DFT results

We ran GGA-PBEsol on a (100) slab of Ag1 Bi1 O1 Te1 (P4/nmm) (t_film = 4.1 Å) and found that its ionisation energy is 4.23 eV.

When As1 Bi2 O8 V1 (C2) is calculated with GGA-PBE, the a is 7.305 angstrom, the cell parameter along the b axis is 11.81 angstrom and the cell length c is 5.165 angstrom.

We ran GGA-PBEsol on hcp Cd (P63/mmc) and found that its volume per atom is 20.5 A^3/atom. In experiments on it, the volume is 21.59 Å³/atom (diffraction).

When S_Sn^0 (next to 6 Se) in ordered SnS0.5Se1.5 (P3m1) (24-atom cell, chemical potentials of the pure elements) is calculated with SevenNet-0+D3(BJ) (machine-learned potential), the defect formation energy is 2.11 eV.

We ran GGA-PBEsol on N_O (site 5 of 8) in ordered Hf0.25Ti0.75O2 (Pm) (substitution level 1/16) and found that its a is 6.070 angstrom, its cell parameter along the b axis is 3.812 angstrom, its cell length c is 9.086 angstrom, its ⟨dNN⟩ (dopant site, 3-fold coordination) is 2.045 angstrom and its volumetric strain based on volume per atom is 0.544 %.

We ran AM05 on the (110) surface of AgCdIn (Fmmm) (4.7 Å film) (remark: doubtful: it includes the strain energy of another functional's geometry) and found that its γ_surf is 0.74 J m-2.

We ran DFT-LDA on W_Zr in Ag2 Ba1 Sb4 Zr1 (P4mm) (substitution level 1/4) (remark: doubtful) and found that its substitutional energy is 4.21 eV.

We ran MS2 on Al1 Ga1 O3 (R3c) (remark: doubtful: it includes the strain energy of another functional's geometry) and found that its E_f is -2.48 eV/atom.

We ran PET-OMAD-S (machine-learned potential) on the (0001) surface of hexagonal diamond Sn (P63/mmc) (15.1 Å film, hydrogen-capped) and found that its surface formation energy with respect to the bulk and H2 molecules is 0.412 J m-2.

When the (10-10) surface of hcp Pd (P63/mmc) (14.1 Å film) is calculated with GGA-PBEsol, the mean distance to the closest neighbouring atom is 2.685 angstrom, the slab thickness between the outermost nuclei is 12.12 angstrom and the shortest interatomic contact is 2.670 angstrom.

When Bi1 Pd3 Sb1 Se2 (C2/m) is calculated with RPBE, the volume per atom is 22.8 A^3/atom.

We ran PBE+D3(BJ) on Sb_Mo (site 3 of 3) in ordered W0.25Mo0.75S2 (Pmm2) (substitution level 1/6) and found that its substitutional energy is 5.59 eV.

When Au1 Br2 Cs1 I1 (Fmmm) is calculated with GGA-PBEsol (remark: doubtful), the E_f is -1.08 eV/atom.

When InAl4P3As2 (Cm) is calculated with PBE0, the calculated width of the largest electronic gap close to EF is 2.669 eV and the calculated electronic gap between occupied and empty levels is 2.669 eV.

When As1 P1 Ta1 (P2/m) is calculated with GGA-PBE, the E_f is -0.56 eV/atom.

We ran GLLB-SC on Cd1 S2 Se3 Te1 Zn5 (Cm) and found that its effective mass of electrons is 0.15 m0.

When Cd_Al (next to 4 Ag and 8 Al) in Ag1 Al3 (P4/mmm) (-1% (001) epitaxial strain, dopant fraction 1/24) is calculated with GGA-PBE (remark: doubtful), the density of states N(E) averaged over approximately EF ± 0.4 eV is 0.338 states/eV per atom.

When a (0001) slab of hexagonal Gd2O3 (P-3m1) (t_film = 17.5 Å) is calculated with GGA-PBEsol, the ionisation energy is 5.85 eV.

When Au_Ni in Co3 Ni2 Si10 (R-3m) (x_Au = 16.7%) is calculated with r²SCAN, the a is 3.794 angstrom, the cell length c is 46.59 angstrom, the ⟨dNN⟩ (dopant site, 8-fold coordination) is 2.507 angstrom and the volumetric strain based on volume per atom is 2.124 %.

We ran PBE0@PBE on a (100) slab of ordered Ge0.5Si0.5O2 (P-42_1m) (t_film = 8.6 Å) and found that its ionisation energy is 10.20 eV.

We ran r²SCAN on C_i^0 in C3 Ge1 Si4 (Amm2) (supercell of 48 atoms) and found that its displacement d_max of the most displaced host atom is 0.910 angstrom.

When a nanosheet of O2 Pt1 Zn1 (P4/nmm) (3L) is calculated with rev-vdW-DF2 (remark: doubtful), the harmonic mean of the directional hole effective masses is 1.389 m0.

We ran DFT-LDA on NbW3O8 (C222) and found that its density of states N(E) averaged over approximately EF ± 0.4 eV is 0.254 states/eV per atom and its mixing energy relative to NbO2 and WO2 in the I41/amd structure is -13.34 meV per atom.

When ordered Sc0.5In0.5N (P4/mmm) is calculated with GGA-PBEsol, the volume per atom is 11.9 A^3/atom.

When the (11-20) surface of HgZnSeTe (R3m) (8.6 Å film) is calculated with HSE, the ionisation energy is 5.78 eV.

When Ag_Cd in perovskite CsCdF3 (substitution level 1/7) is calculated with DFT-LDA (remark: doubtful: it includes the strain energy of another functional's geometry), the substitutional energy is 3.30 eV.

We ran DFT-LDA on a (11-20) slab of Al1 Ti1 (P-6m2) (t_film = 10.1 Å) and found that its calculated electronic band gap is 0.00 eV. Measurements on bulk Al1 Ti1 (phase not stated) find a band gap of 0 eV (metallic, no gap).

We ran optB88-vdW on a nanosheet of Hf1 S1 Se1 (P2/m) (2L) and found that its electron affinity χ is 5.39 eV.

When a (10-10) slab of hexagonal close-packed Ru (t_film = 4.6 Å) is calculated with DFT-LDA, the density of states N(E) averaged over approximately EF ± 0.2 eV is 1.423 states/eV per atom.

When a (100) slab of Nb1 Si2 Ti1 (Immm) (t_film = 7.2 Å) is calculated with GGA-PBE, the workfunction is 3.97 eV.

When a (0001) slab of C40 NbSi2 (t_film = 8.8 Å) is calculated with GGA-PBEsol, the workfunction is 4.05 eV. As measured, NbSi2 (P6222) has a work function of 4.18 eV (298 K).

When V_Si^0 (site 2 of 6) in ordered Si0.5Ge0.5 (Cm) (36-atom host supercell, Ge-rich regime) is calculated with GGA-PBE, the defect formation energy is 2.76 eV.